* Ga2B3As3Sb2 [Imm2, no. 44]: PBEsol calculated energy band gap 0.00 eV
* AlLiF6 [Fm-3m]: WC (remark: doubtful: a missing or small moment may come from starting with too little spin, or none) calculated energy band gap 0.00 eV
* HfCr2N [Cmmm, no. 65]: r2SCAN calculated energy band gap 0.00 eV
* C4H7BrINS2 [Cc, no. 9]: HSE06 calculated energy band gap 3.60 eV
* Ta6CrMo5 [Immm, no. 71], +1.5% isotropic strain within the (010) plane: HSE06 calculated energy band gap 0.00 eV
* KLiMnCl6 [P312, no. 149]: HISS calculated energy band gap 2.76 eV
* arsenic trioxide (As2O3) [R3m, no. 160], uniaxial strain ∥ [1-100]: -3%, transverse dimensions constant: r²SCANh calculated energy band gap 4.45 eV; vs experiment: unstrained As2O3 (monoclinic, P21/c): band gap 4.0 eV
* Zn4CoIr7 [C2]: HSE06 calculated energy band gap 0.00 eV
* RuCo2Pt5Ni2 [P2/m]: HSE06 calculated energy band gap 0.00 eV
* CuFe2IO6 [R3]: HISS (remark: not the ground state) calculated energy band gap 1.91 eV
* ZrCoSi [Pnma, no. 62]: rVV10 calculated energy band gap 0.00 eV
* CaAg2GeS4 [I-42m, no. 121]: MN12-SX calculated energy band gap 1.12 eV
* Sb2S3 [R-3c], on the lattice of Sb2Se3: r²SCAN+rVV10 calculated energy band gap 1.28 eV; vs experiment: unstrained Sb2S3 (stibnite, Pnma): band gap 1.72 eV
* 1T-titanium ditelluride [P-3m1, no. 164], uniaxial [11-20] strain of +0.5%: r²SCAN+rVV10 calculated energy band gap 0.00 eV; vs experiment: unstrained TiTe2 (P-3m1): band gap 0 eV (metallic, no gap)
* MnPd3 [P63/mmc, no. 194]: TASK calculated energy band gap 0.00 eV
* SrTa4O11 [P6322, no. 182], at p = 12 GPa: ωB97X calculated energy band gap 10.52 eV
* CoPd4In3 [P2/m], +0.8% biaxial strain in the (001) plane: HSE12 calculated energy band gap 0.00 eV
* Nb3Mn5Co3Al [P3m1, no. 156]: PBEsol calculated energy band gap 0.00 eV
* GaAlSe3 [Cmc21, no. 36], uniaxial strain ∥ [001]: +2%, transverse dimensions constant: DD-RSH-CAM calculated energy band gap 1.94 eV
* MnBO3 [R-3c, no. 167], constrained to the YbBO3 lattice: PBEsol calculated energy band gap 0.00 eV
* Fe2Ir4Au3 [C2/m, no. 12]: HSE06 calculated energy band gap 0.00 eV
* indium nitride (InN) [P42/mnm, no. 136], -1% isotropic strain within the (001) plane: PBEsol calculated energy band gap 0.00 eV; vs experiment: unstrained InN (P63mc): band gap 0.7 eV (photoluminescence)
* PdCrTe4 [P2/m, no. 10]: vdW-DF-cx calculated energy band gap 0.00 eV
* Be2Hf [P6/mmm, no. 191]: MS0 calculated energy band gap 0.00 eV